{"formula": "Ta₃Al", "case": "(010)-oriented film, about 10 Å thick (on the ordered crystal's own axes), with In for the outermost Al", "xc": "r2SCAN meta-GGA", "work function [eV]": 4.68}
{"formula": "L10 NiPt", "xc": "r2SCAN meta-GGA", "density of states within about 0.4 eV of the Fermi level [states/eV per atom]": 1.027, "spin polarisation near the Fermi level [%]": -60.18, "largest spin moment on one atom [μB]": 0.963, "measured": "Ni0.5Pt0.5 (alloy, Fm-3m): ordered moment 0.28 μB (for Ni, magnetic diffuse neutron scattering)"}
{"formula": "Sr₂GeO₄ (strontium orthogermanate)", "sg": "P2₁/m, #11", "case": "neutral F interstitial (Fᵢ), 28-atom cell", "xc": "AK13", "net spin moment of the cell [μB]": 1, "largest spin moment on one atom [μB]": 0.479}
{"formula": "Ti₂Ge", "sg": "I4/mcm, #140", "case": "substitutional Al impurity at the Ge site (AlGe), 1 in 8", "xc": "DFT (PBEsol)", "density of states within about 0.4 eV of the Fermi level [states/eV per atom]": 0.743}
{"formula": "Zn₃TeS₂", "sg": "Cmc2₁, #36", "xc": "PET-OMAD-S (machine-learned potential)", "transverse speed of sound in a polycrystal [km/s]": 2.472, "elastic Debye temperature [K]": 294.2}
{"formula": "(101̄0)-oriented Sc₆RuGa₂ surface", "sg": "P6̄2m, #189", "case": "19.8 Å film", "xc": "HSE06 hybrid DFT", "calculated band gap [eV]": 0.00}
{"formula": "ScPd₅Si", "sg": "P4/mmm, #123", "case": "substitutional Ni impurity at the Si site (NiSi), 1 in 4", "xc": "r2SCAN meta-GGA", "substitution energy [eV]": 3.54}
{"formula": "KOsF6", "sg": "R-3", "case": "(11-20) surface, 7.5 Å film", "xc": "optPBE-vdW", "electron affinity [eV]": 6.26}
{"formula": "Ti₅Se₄", "sg": "I4/m, #87", "case": "substitutional Cl impurity at the Se site (ClSe), 1 in 12", "xc": "r2SCAN meta-GGA", "lattice constant a [Å]": 9.667, "lattice constant c [Å]": 3.474, "mean distance from the doped site to its 6 nearest neighbours [Å]": 2.585, "change in volume per atom [%]": -0.929}
{"formula": "Pb₂Sn₂SSe₃", "sg": "P4mm, #99", "xc": "PET-OMat-S (machine-learned potential)", "energy of formation [eV/atom]": -0.49}
{"formula": "(010)-oriented Hg₂ZnS₃ surface", "sg": "Cmc2₁, #36", "case": "7.0 Å film", "xc": "SevenNet-l3i5 (machine-learned potential)", "surface energy [J/m2]": 0.19}
{"formula": "(101̄0)-oriented CrFe₃Sb₄ surface", "sg": "P3̄m1, #164", "case": "3.4 Å film", "xc": "r2SCAN meta-GGA", "net moment [μB/atom]": 1.47}